- B20 AlPt, neutral Al monovacancy (V(Al)), 32-atom host supercell, Pt-rich regime: WC (remark: doubtful: it includes the strain energy of another functional's geometry) ΔE_f 1.35 eV
- ordered Sn0.5Ge0.5 (P3m1, #156), substitutional Sb on the Ge site (Sb(Ge)) (next to 4 Ge), substitution level 1/12: optB88-vdW electronic density of states near the Fermi level (within about 0.4 eV) 0.188 states/eV per atom
- HgPd, (110) slab, with a thickness of about 11 Å: DFT (r2SCAN) vacuum work function 4.42 eV
- PbGeCSi (P3m1), (11-20) surface, 3.8 Å film: DFT-PBEsol electron affinity 3.93 eV
- SnTaZrS6 (Cm, #8), 2D sheet, 2-layer: PBE+D3(BJ) electronic density of states near the Fermi level (within about 0.2 eV) 0.242 states/eV per atom
- ordered SrZr0.5Ti0.5O3 (I4/m, #87), neutral Zr antisite on the Sr site (Zr(Sr)), 40-atom host supercell: DFT (r2SCAN) avg. 1NN radial relaxation around the defect (+ outward, − inward) -0.139 Å, maximum displacement of a host atom from its unrelaxed position 0.819 Å
- ordered Sn0.125Ge0.875 (Pmm2, #25), substitutional As on the Sn site (As(Sn)), substitution level 1/4: GFN1-xTB (tight binding) electronic density of states near the Fermi level (within about 0.4 eV) 0.150 states/eV per atom
- NiCuS2 (P3m1, #156): DFT-PBEsol cell parameter a 3.589 Å, c lattice constant 16.38 Å, theoretical density 5.082 g/cm³, mean nearest-neighbor separation 2.173 Å, mean S–neighbor distance (4 nearest neighbors) 2.192 Å
- Pt2NbSi3 (Pmc21, #26), neutral Pt monovacancy (V(Pt)) (10-fold site), 24-atom host supercell: DFT-PBEsol electronic density of states near the Fermi level (within about 0.4 eV) 0.356 states/eV per atom
- IrWO4 (P21/c, #14): DFT-PBEsol cell parameter a 5.570 Å, lattice parameter b 4.617 Å, c lattice constant 5.605 Å, theoretical density 10.99 g/cm³, mean nearest-neighbor separation 1.964 Å, ∠(a, c) of the conventional cell 112.6 °
- ordered InSb0.5As0.5 (P-4m2, #115): DFT-PBE volume per atom 33.3 Å^3/atom
- W2TiB6 (R-3m, #166), neutral W monovacancy (V(W)), 36-atom supercell, referenced to the pure elements: DFT (r2SCAN) ΔE_f -0.84 eV
- ordered Cd0.4Zn0.6Se0.8Te0.2 (Imm2, #44), (100) face, 8.5 Å slab: LAK (remark: doubtful: it includes the strain energy of another functional's geometry) surface energy γ 0.35 J/m²
- ScIn2Al3N6 (Cm): PET-OMat-S (machine-learned potential) volume per atom 13.0 Å^3/atom
- ZrVCN (P3m1, #156), substitutional P on the N site (P(N)), 11.1% P-doped: DFT-PBEsol electronic density of states near the Fermi level (within about 0.4 eV) 0.650 states/eV per atom, M_tot per cell 0.001 μ_B, largest atomic spin magnetic moment 0.000 μ_B
- B2 NiAl (Pm-3m): DFT-PBE electronic density of states near the Fermi level (within about 0.4 eV) 0.432 states/eV per atom
- Au4Mn (I4/m, #87), (110) face, 9.1 Å slab: DFT (LDA) magnetization M 0.84 μB/atom
- ordered Ta0.5Nb0.5As1.5P0.5 (Cm, #8): DFT (r2SCAN) (remark: doubtful: it includes the strain energy of another functional's geometry) energy relative to the composition-weighted average of Nb2As3P and Ta2As3P in their C2/m forms -0.511 meV atom⁻¹
- Si3Ge7 (R3m), neutral Ge-on-Si antisite (site 3 of 3), 40-atom cell: DFT-PBEsol avg. 1NN radial relaxation around the defect (+ outward, − inward) 0.036 Å, maximum displacement of a host atom from its unrelaxed position 0.044 Å
- TiZrBiNaO6 (Cm, #8): DFT-PBE mean nearest-neighbour distance of Ti 1.717 Å, mean nearest-neighbour distance of Zr 1.917 Å
- ordered NbMoSe2.5Te1.5 (Pm, #6), neutral Mo monovacancy (V(Mo)) (site 1 of 2), 24-atom host supercell: PBE+D3(BJ) avg. 1NN radial relaxation around the defect (+ outward, − inward) -0.038 Å, maximum displacement of a host atom from its unrelaxed position 0.325 Å
- AlB2-type magnesium diboride: DFT-PBE cell parameter a 3.076 Å, c lattice constant 3.516 Å, theoretical density 2.647 g/cm³, mean nearest-neighbor separation 2.017 Å, minimum interatomic distance 1.776 Å; vs experiment: a = 3.086, c = 3.524 Å (hexagonal AlB2-type, ceramic, X-ray diffraction), density 2.63 g/cm³ (X-ray density)
- ordered Zr0.5Ti0.5N (Pmmn, #59): revPBE (remark: doubtful: it includes the strain energy of another functional's geometry) heat of formation -1.67 eV per atom
- SnTiS2Se2 (P2/m, #10): PBE+D3(BJ) cell parameter a 5.784 Å, lattice parameter b 3.558 Å, c lattice constant 6.396 Å, theoretical density 4.904 g/cm³, mean nearest-neighbor separation 2.509 Å, ∠(a, c) of the conventional cell 91.19 °
- NbTi2N3 (Immm, #71), (010) face, 8.6 Å slab: MACE-MPA-0 (machine-learned potential) surface energy γ 1.15 J/m²
- layered perovskite TiLaKO4, (100) face, 3.8 Å slab: DFT-PBEsol mean nearest-neighbor separation 2.060 Å, separation of the film's two opposite outermost atomic planes 4.198 Å, minimum interatomic distance 1.717 Å
- GaAlFeF9 (P3m1, #156): LDA+U largest atomic spin magnetic moment 4.269 μ_B
- InGaO3 (R-3, #148): DFT (LDA) (remark: doubtful: it includes the strain energy of another functional's geometry) heat of formation -2.03 eV per atom
- FeNiSi4 (R-3m), (11-20) surface, 7.6 Å film: DFT-PBEsol (remark: doubtful) calculated band gap 0.00 eV
- LiAgSe (P21): PET-OMat-S (machine-learned potential) Hill-averaged shear modulus G_H 7.79 GPa, Young's modulus (Voigt–Reuss–Hill average) 21.73 GPa, polycrystalline Poisson's ratio ν (Hill average) 0.395, longitudinal sound speed in the polycrystalline material 2.837 km/s, speed of sound (shear waves, polycrystal) 1.181 km/s, θ_D from elastic constants 148.5 K
- niobium monoarsenide (NbAs) (I41md, #109): DFT (r2SCAN) cell parameter a 3.458 Å, c lattice constant 11.76 Å, theoretical density 7.929 g/cm³, mean nearest-neighbor separation 2.623 Å, mean As–neighbor distance (6 nearest neighbors) 2.627 Å; vs experiment: a = 3.45, c = 11.671 Å (single crystal, 295 K, single-crystal X-ray diffraction), density 7.93 g/cm³ (tetragonal)
- ReMoW2SeS7, 2D sheet: DFT-PBEsol (remark: doubtful) electronic density of states near the Fermi level (within about 0.4 eV) 0.345 states/eV per atom, near-E_F spin polarization 22.22 %